## YAlO3 (Pnma)
AM05 results
remark: doubtful: it includes the strain energy of another functional's geometry
total energy with respect to the Pm-3m structure: -131.7 meV atom⁻¹

## orthorhombic PdSi
PET-OMat-S (machine-learned potential) results
volume: 15 Å^3/atom
experiment: volume 14.65 Å³/atom (diffraction)

## Mo4ScTa (F-43m)
rSCAN results
computed band-gap energy: 0.0 eV

## Sr2HfMnO6 (P4/mmm), -2.4% biaxial strain in the (001) plane
PET-OMat-S (machine-learned potential) results
remark: not the ground state
volume: 13 Å^3/atom

## In3AlP4 (P-4m2)
PET-OMAD-S+D3(BJ) (machine-learned potential) results
C44: 43.77 GPa
polycrystalline Poisson's ratio ν (Hill average): 0.309
Vickers hardness H_V from an empirical formula: 4.892 GPa
longitudinal sound velocity v_l (polycrystalline): 5.163 km s⁻¹
transverse sound velocity v_t of the polycrystalline aggregate: 2.715 km s⁻¹
θ_D from the mean sound velocity: 316.1 K

## Bi4SeS5, sheet
rev-vdW-DF2 results
remark: doubtful: it includes the strain energy of another functional's geometry
enthalpy of formation: -0.3 eV atom⁻¹

## Cs3LuBr6 (Fm-3m), at 1 GPa
r²SCAN results
computed band-gap energy: 4.9 eV

## HfO8Zr3 (P-4m2), (001) plane strained biaxially by -1.5%
HSE06@PBE results
computed band-gap energy: 6.3 eV

## SnSSe, sheet
HSE results
ionization potential: 6.7 eV

## PbZnO2 (P4mm), +2.4% uniaxial strain along [110], other dimensions held
LDA results
remark: doubtful: it includes the strain energy of another functional's geometry
E_strain: 19.53 meV atom⁻¹

## O4SiSn (Fmmm)
HSE06@PBE results
computed band-gap energy: 4.0 eV

## Ni3Pd2 (C2/m), FM ordering
WC results
enthalpy of formation: 0.1 eV atom⁻¹

## Mn2STe (Pm), +0.75% axial strain in the [100] direction
GGA-PBE results
remark: doubtful: the gap is so narrow that the bands may be inverted
electron effective mass: 3.02 m0

## Au2In6Sn (P-3m1), (0001) plane strained biaxially by +1.2%
r²SCAN results
remark: doubtful
mean density of states in a window of roughly ±0.4 eV centred on E_F: 0.316 states/eV per atom
E_strain: 2.544 meV atom⁻¹

## CuAgTa2O6 (R32)
MACE-MPA-0 (machine-learned potential) results
bulk modulus: 185 GPa

## baddeleyite-type O2Ti (P21/c), at p = 12 GPa
PET-MAD-S 1.6 (machine-learned potential) results
volume: 9 Å^3/atom
experiment: O2Ti (P21/c) at ambient pressure: volume 8.68 Å³/atom (diffraction)

## Cu2LiNaO4 (P-1)
MACE-MPA-0 (machine-learned potential) results
remark: without LO-TO splitting
top zone-centre optical mode: 625 cm-1

## α-Fe2O3 (R-3c), (0001) plane strained biaxially by +4.5%
GGA-PBE results
E_strain: 36.25 meV atom⁻¹
average of the two in-plane principal stresses (tension taken as positive): 12.67 GPa

## N2ScY (P4/mmm)
GGA-PBEsol results
bulk modulus: 186 GPa

## CdS3SeZn3 (R3m), -1% axial strain in the [0001] direction
GGA-PBEsol results
lowest zone-centre optic mode frequency (negative when imaginary): 59.89 cm-1
average ε_∞: 6.504
long-wavelength index of refraction (isotropic average): 2.550

## La2O7ScTa (Cmmm)
revTPSS results
computed minimum direct band gap: 2.937 eV

## HfSTe, atomically thin sheet, isotropic in-plane strain of +2.25%
r²SCAN results
remark: doubtful
CBM depth below vacuum: 5.3 eV

## CaO3Zr (Cm)
GLLB-SC results
remark: doubtful
electron effective mass: 1.40 m0

## CNNbTa (P3m1)
PET-OMat-S (machine-learned potential) results
enthalpy of formation: -0.4 eV atom⁻¹